PBE predicts that ZrGeSi4N8 (R3m) has a calculated Eg (direct) of 1.351 eV.
PBE gives In5S5Cl (P21/m) (+2.25% biaxial strain in the (001) plane, other dimensions held) a calculated Eg (direct) of 1.319 eV.
PBE0 predicts that InScN2 (P3m1) (+2% biaxial strain in the (0001) plane) has a calculated Eg (direct) of 3.140 eV.
In experiments on unstrained BaZrO3 (cubic perovskite, Pm-3m), the smallest direct gap is 4.86 eV (UV-visible transmittance). HSE06@PBE predicts that cubic BaZrO3 (Pm-3m) (+2.4% uniaxial strain along [111], other dimensions held) has a calculated Eg (direct) of 5.159 eV.
When Sb2SeTe2 (R-3m) is measured, the band gap is 0.34 eV (296 K, optical transmission). rev-vdW-DF2 gives Sb2SeTe2 (R3m) a calculated Eg (direct) of 0.232 eV.
Experimentally, Y2O3 (Ia-3) has a band gap of 5.6 eV (approximate value). HSE06@PBE predicts that cubic Y2O3 has a calculated Eg (direct) of 5.676 eV.
LDA gives HfZrO4 (P-4m2) (-1% uniaxial strain along [001]) a calculated Eg (direct) of 4.109 eV.
PBE0@PBE predicts that SnGe2SiO8 (Pmmm) (-0.75% biaxial strain in the (001) plane) has a calculated Eg (direct) of 4.106 eV.
As measured, InSe (R3m) has a smallest direct gap of 1.35 eV (rhombohedral). GLLB-SC gives rhombohedral InSe a calculated Eg (direct) of 0.819 eV.
GW (G0W0 from PBE) gives Cu2InGaO4 (P-3m1) (+1% uniaxial strain along [0001]) a calculated Eg (direct) of 2.174 eV.
PBE predicts that PbSrHf2O6 (Pmm2) (+1.5% shear strain between [010] and [100]) has a calculated Eg (direct) of 3.355 eV.
In the lab, AlGaO3 (alloy, R-3c) shows a band gap of 6.45 eV (film, XPS energy-loss onset). HSE06@PBE gives AlGaO3 (R-3) (+3% biaxial strain in the (0001) plane, other dimensions held) a calculated Eg (direct) of 5.061 eV.
SCAN gives PbGeSe2 (P4mm) a calculated Eg (direct) of 0.838 eV.
When unstrained BaTiO3 (tetragonal, P4mm) is measured, the smallest direct gap is 3.13 eV (single crystal, 298 K, from k^2 extrapolation, optical absorption edge). PBE predicts that orthorhombic perovskite BaTiO3 (+1% biaxial strain in the (001) plane) has a calculated Eg (direct) of 2.893 eV.
r2SCAN predicts that HfTiO4 (P21) has a calculated Eg (direct) of 3.193 eV.
When unstrained TiO2 (anatase, I41/amd) is measured, the smallest direct gap is 3.98 eV (experiment quoted from earlier work). PBE predicts that TiO2 (Pnma) (+0.75% shear strain between [100] and [010]) has a calculated Eg (direct) of 3.164 eV.
LDA gives K2PbGeO4 (C2) a calculated Eg (direct) of 2.931 eV.
PBEsol gives Ba3ZrTi2O9 (P4mm) (at 15 GPa) a calculated Eg (direct) of 1.975 eV.
HSE06 predicts that Ga4TeSe2S (P3m1) (+3% biaxial strain in the (0001) plane) (remark: doubtful: the step to a band edge, which was taken from another method's bands, may not hold here) has a calculated Eg (direct) of 0.795 eV.
PBE gives ScAlGa6O12 (P1) (+0.75% biaxial strain in the (001) plane) a calculated Eg (direct) of 2.563 eV.
HSE06@PBE predicts that a two-dimensional structure of SnMgO2 (-1% biaxial strain in its plane) has a calculated Eg (direct) of 3.299 eV.
r2SCAN+D4 predicts that a two-dimensional structure of InGaS2 has a calculated Eg (direct) of 2.538 eV.
PBE gives W2MoO9 (Cmmm) (-3% biaxial strain in the (010) plane) a calculated Eg (direct) of 1.001 eV.
HSE06@PBE gives InAl3N4 (P3m1) (-1% biaxial strain in the (0001) plane) a calculated Eg (direct) of 2.515 eV.